First-principles data

## stannite Cu2HgSnSe4 (I-42m), Mn substituting for Cu, 12.5% Mn doping
r2SCAN results
remark: doubtful: the moment doesn't fit the electron count, so bands are partly filled on this k-mesh
total magnetic moment per cell: 4.488 μ_B
max. atomic spin moment ms: 4.244 μ_B

## γ-TiCu (P4/nmm), (110) surface plane, 8.8 Å thin film
PBE results
DOS within ~0.2 eV of EF: 0.837 states/eV per atom

## trigonal Rb2PdC2 (P-3m1)
PBE results
ε∞ (isotropic average): 5.032
directionally averaged long-wavelength refractive index: 2.243

## Cs2PdHgI3Cl3 (Fmm2)
PBE results
remark: doubtful: the cell and its end members may not have kept one structure
mixing enthalpy with respect to I4/mmm Cs2PdHgCl6 and I4/mmm Cs2PdHgI6: 14.47 meV/atom

## monoclinic ordered Ga0.5Al0.5P0.75As0.25 (Cm), (010) surface plane, 3.9 Å thin film
RPBE results
EA: 3.6 eV

## tetragonal Co2Ag (I4/mmm), (110) surface plane, 5.7 Å thin film
PBEsol results
DOS within ~0.2 eV of EF: 0.847 states/eV per atom
spin polarisation in the vicinity of the Fermi level: -64.27 %
max. atomic spin moment ms: 1.812 μ_B

## trigonal Ti3Ta3Ru4Cu2 (P-3m1), (10-10) surface plane, 11.4 Å thin film
r2SCAN results
electron work function: 3.9 eV

## Ti4Si3Ge (P2/m), neutral Ge-on-Si antisite (next to 2 Ge, 2 Si and 8 Ti), 32-atom cell, from the pure elements
rev-vdW-DF2 results
remark: doubtful: it includes the strain energy of another functional's geometry
formation energy: 0.1 eV

## indium, (0001) film, thickness ≈ 8 Å, Ag substituted for the outermost In
PBEsol results
theoretical bandgap: 0.0 eV

## Pt6GeSi2 (P-6)
PET-MAD-S 1.6 (machine-learned potential) results
V/N: 15 A^3/atom

## Zn2InAl3O8 (P1), neutral O vacancy (site 8 of 8), 28-atom cell
HSE06@PBE results
theoretical widest band gap in the vicinity of the Fermi level: 2.873 eV
theoretical E_LUMO − E_HOMO: 2.873 eV

## monoclinic GaTaTe4 (P2/m)
PBE+D3(BJ) results
lattice constant a: 6.235 Å
b: 3.660 Å
lattice constant c: 7.149 Å
calculated density: 7.752 g cm⁻³
average nearest-neighbour interatomic distance: 2.779 Å
lattice angle β of the conventional cell: 92.37 deg

## orthorhombic ordered In0.5Ga0.5P0.5As0.5 (C222), neutral In vacancy, -2.4% biaxial strain in the (110) plane of the ordered structure, 32-atom supercell, referenced to the pure elements
r2SCAN results
remark: doubtful: it includes the strain energy of another functional's geometry
formation energy: 4.1 eV

## zinc-blende SnC (F-43m), (110) surface, 9.0 Å film, hydrogen-capped
r2SCAN results
EA: 2.7 eV

## WAl12 (Im-3), Ge substituting for Al, 1 in 24
r2SCAN results
lattice constant a: 7.535 Å
mean distance between the dopant and its 11 nearest neighbours: 2.826 Å
volume change per atom: 0.116 %

## trigonal PtNiAl3 (P3m1), (11-20) surface plane, 8.2 Å thin film
LDA results
electron work function: 4.9 eV

## Ca2VN3 (C2/c), (001) surface, 17.2 Å film
r2SCAN results
theoretical min. direct gap: 1.883 eV

## TiW4 (C2/m)
PBE results
DOS within ~0.2 eV of EF: 0.620 states/eV per atom

## monoclinic Al5GaNP2As3 (Cm), Sb substituting for P (site 2 of 2), 1-in-6 replacement
r2SCAN0+D4 results
theoretical widest band gap in the vicinity of the Fermi level: 1.342 eV
theoretical E_LUMO − E_HOMO: 1.342 eV

## NiZn, (110) film, thickness ≈ 8 Å, Hg substituted for the outermost Zn
PBE results
electron work function: 4.5 eV

## orthorhombic Bi2Se3 (Pnma), (100) surface, 17.5 Å film
PBE results
EA: 4.4 eV

## FeB-type lanthanum monosilicide (Pnma), (001) surface plane, 11.9 Å thin film
LDA results
electron work function: 3.4 eV

## tetragonal ordered HfSn0.5Si0.5O4 (I-4m2), neutral Hf vacancy (8-fold site), supercell of 24 atoms
r2SCAN+rVV10 results
theoretical widest band gap in the vicinity of the Fermi level: 2.357 eV
theoretical E_LUMO − E_HOMO: 1.441 eV

## zinc-blende beryllium selenide, Sb substituting for Se, 1-in-27 replacement
SCAN results
remark: doubtful
total magnetic moment per cell: 1 μ_B

## orthorhombic ScNiSi (Pnma)
PBE results
lattice constant a: 6.433 Å
b: 4.014 Å
lattice constant c: 6.960 Å
calculated density: 4.868 g cm⁻³
average nearest-neighbour interatomic distance: 2.482 Å
shortest interatomic distance: 2.341 Å
lab value: a = 6.392 Å (powder, Guinier X-ray diffraction, on the paper's own axes)

## TiGaCl6, neutral Ti vacancy in a sheet, 32-atom cell
r2SCAN results
EA: 5.8 eV

## trigonal ScAlSe3 (P3m1)
MACE-MPA-0+D3(BJ) (machine-learned potential) results
bulk elastic modulus: 41 GPa

## Mg4TeSe3 (P-43m), Cl substituting for Se, 1 in 12
TPSS results
remark: doubtful: it includes the strain energy of another functional's geometry
substitution energy: 1.2 eV

## monoclinic copper diphosphide (P21/c)
PBE results
remark: doubtful: it includes the strain energy of another functional's geometry
heat of formation: -0.1 eV atom⁻¹
lab value: formation enthalpy = -121 kJ/mol (298.15 K)

## monoclinic ordered Ge0.5Si3Sn0.5C3 (Cm)
PBE results
DOS within ~0.4 eV of EF: 0.130 states/eV per atom

## monoclinic In6Se5S (Cm)
PBE+D3(BJ) results
electron band mass: 0.20 m0

## rhombohedral CsRbSBr3I3 (R3m)
PBE results
harmonic average of the effective mass of holes over crystal directions: 0.865 m0